{"formula": "MgGa4P4S", "sg": "R3m", "xc": "hybrid DFT (HSE06)", "theoretical smallest direct gap [eV]": 2.127, "hole mass (harmonic mean over directions) [m_e]": 0.304}
{"formula": "BaO₆PbW", "sg": "P312", "case": "6 GPa", "xc": "HISS", "theoretical smallest direct gap [eV]": 3.399}
{"formula": "As₂BaO₁₁Ta₂", "sg": "R3̄m", "xc": "GW (G0W0 from HSE06)", "theoretical smallest direct gap [eV]": 5.246}
{"formula": "cubic AgBiBr₆Cs₂", "xc": "HSE03", "theoretical smallest direct gap [eV]": 3.061, "measured": "AgBiBr6Cs2 (Fm-3m): smallest direct gap = 2.5 eV (film, optical absorption)"}
{"formula": "AlGa₂P₃", "sg": "P3m1", "case": "same cell size and shape as Ga₂AlAs₃", "xc": "DFT-LDA", "theoretical smallest direct gap [eV]": 1.018}
{"formula": "BiGaMg₂O₆", "sg": "R3", "case": "-3% (101̄0) biaxial strain", "xc": "hybrid DFT (HSE06)", "theoretical smallest direct gap [eV]": 3.166, "energy relative to the unstrained cell [meV/atom]": 19.90, "mean in-plane stress, positive in tension [GPa]": -9.771}
{"formula": "MgO₆Sb₂", "sg": "P3̄1m", "xc": "hybrid DFT (HSE06)", "theoretical smallest direct gap [eV]": 4.469, "measured": "MgO6Sb2 (P42/mnm): optical gap = 4.3 eV (powder, optical)"}
{"formula": "MoN₄Zn₃", "sg": "Pmn2₁", "case": "-2% (001) biaxial strain", "xc": "hybrid DFT (HSE06)", "theoretical smallest direct gap [eV]": 3.554}
{"formula": "Ga₆N₅P", "sg": "P31m", "case": "same cell size and shape as Al₆N₅P", "xc": "DFT (PBEsol)", "theoretical smallest direct gap [eV]": 1.758}
{"formula": "BeSeTeZn", "sg": "Pmm2", "case": "uniaxial strain ∥ [001]: +1.5%", "xc": "hybrid DFT (HSE06)", "theoretical smallest direct gap [eV]": 2.309}
{"formula": "Cl₃NaSn", "sg": "Cmc2₁", "case": "same cell size and shape as NaSnBr₃", "xc": "M08-HX", "theoretical smallest direct gap [eV]": 5.667}
{"formula": "AlAsO₄", "sg": "Cmcm", "xc": "DD-r2SCANH", "theoretical smallest direct gap [eV]": 6.982}
{"formula": "Ag₂CdGeS₄", "sg": "I4̄2m", "case": "uniaxial strain ∥ [100]: +2%", "xc": "DFT-LDA", "theoretical smallest direct gap [eV]": 0.338, "measured": "unstrained Ag2CdGeS4 (Pna21): band gap = 2.32 eV (UV/vis/NIR diffuse reflectance)"}
{"formula": "Zn3BiI3", "sg": "Pm", "case": "on the lattice of Zn3SbI3", "xc": "hybrid DFT (HSE06)", "theoretical smallest direct gap [eV]": 1.104}
{"formula": "Rb3TeH", "sg": "Pm-3m", "xc": "DD-RSH-CAM", "theoretical smallest direct gap [eV]": 4.429}
{"formula": "CMgN₂", "sg": "R3̄m", "case": "-0.5% (112̄0) biaxial strain", "xc": "DFT (r2SCAN)", "theoretical smallest direct gap [eV]": 5.208}